Calculated properties

According to TASK, C4S6 in P21/c (-3% biaxial strain in the (010) plane, other dimensions held) has a calculated lowest direct bandgap of 2.246 eV.

According to B1WC, Cd2Zn2Se3Te in C2 (-0.5% biaxial strain in the (001) plane) has a calculated lowest direct bandgap of 1.605 eV.

According to M06-SX, Rb2LiAsF6 in Fm-3m (-3.6% uniaxial strain along [001]) has a calculated lowest direct bandgap of 6.918 eV.

According to DFT-r2SCAN, the sodium manganese bismuth oxide Na3Mn2BiO6 in C2 has a calculated lowest direct bandgap of 1.401 eV.

According to DFT-HSE06, ordered In0.5Al0.5Se in I-42d (at 0.5 GPa) has a calculated lowest direct bandgap of 2.292 eV and a reciprocal of the direction-averaged inverse hole effective mass of 0.446 mₑ.

According to DFT (LDA), the yttrium selenide Y2Se3 in P-3m1 (+0.75% shear strain between [1-100] and [0001]) has a calculated lowest direct bandgap of 1.449 eV.

At the HSE12s level, Cd2Zn2SSe3 in R3m shows a calculated lowest direct bandgap of 1.735 eV.

According to HSE12, the magnesium mercury selenide Mg3Hg4Se7 in R3m has a calculated lowest direct bandgap of 0.774 eV and a reciprocal of the direction-averaged inverse hole effective mass of 0.214 mₑ.

At the GW (G0W0@PBE) level, the indium aluminum arsenide In2AlAs3 in Imm2 shows a calculated lowest direct bandgap of 0.955 eV.

According to HSEsol, beta-PbO (at 1 GPa) has a calculated lowest direct bandgap of 3.221 eV. In experiments on PbO (P4/nmm) at ambient pressure, the smallest direct gap is 2.84 eV (300 K, optical absorption).

At the HSE06+D3 level, Sn3Zr2SSe9 in P3m1 (+1.5% uniaxial strain along [11-20]) shows a calculated lowest direct bandgap of 1.619 eV, a ΔE vs. the undeformed cell of 1.813 meV/atom and a uniaxial tensile stress (negative in compression) of 1.498 GPa.

According to HSE12, wurtzite HgSe has a calculated lowest direct bandgap of 0.163 eV. Measurements on HgSe (F-43m) find a band gap of 0.0 eV (zero-gap material).